According to r2SCAN meta-GGA, tetragonal yttrium scandium gallium nitride (Y2ScGaN) [P4/mmm] has a volume of 20 Å³ per atom.
According to r²SCAN+rVV10, SnGe2F8 [C2/m] has a volume of 15 Å³ per atom.
At the r2SCAN meta-GGA level, Zr2Pt3 [Cmcm] shows a volume of 18 Å³ per atom.
At the r2SCAN meta-GGA level, rhombohedral intermetallic Ca2NiAl3 [R-3m] shows a volume of 19 Å³ per atom.
At the r2SCAN meta-GGA level, tetragonal intermetallic Ba2CaAu [P4mm] shows a volume of 42 Å³ per atom.
According to r²SCAN+U, cubic radium iron protactinium oxide (Ra2FePaO6) [Fm-3m] has a volume of 15 Å³ per atom.
According to r2SCAN meta-GGA, monoclinic chromium nitride (Cr32N3) [P2/m] has a volume of 12 Å³ per atom.
At the r2SCAN meta-GGA level, orthorhombic Y2Co2SiC [Immm] shows a volume of 16 Å³ per atom.
At the r2SCAN meta-GGA level, Na5Cd3F12 [P-62m] shows a volume of 14 Å³ per atom.
According to r2SCAN meta-GGA, La3NpP2N8 [P-3m1] has a volume of 14 Å³ per atom.
According to r2SCAN meta-GGA, CaNi5B2 [Immm] has a volume of 11 Å³ per atom.
At the r2SCAN meta-GGA level, AcPuO5 [Immm] shows a volume of 18 Å³ per atom.
According to r2SCAN meta-GGA, orthorhombic yttrium scandium silicide (YSc4Si4) [P212121] has a volume of 20 Å³ per atom.
According to r2SCAN meta-GGA, monoclinic Cr2OSe [P21/m] has a volume of 15 Å³ per atom.
At the r2SCAN meta-GGA level, monoclinic silver fluoride (Ag2F3) [C2/c] shows a volume of 15 Å³ per atom.
At the r²SCAN+U level, 15R-BaMnO3 [R-3m] shows a volume of 13 Å³ per atom. In experiments on BaMnO3 (P63/mmc), the volume is 13.03 Å³/atom (diffraction).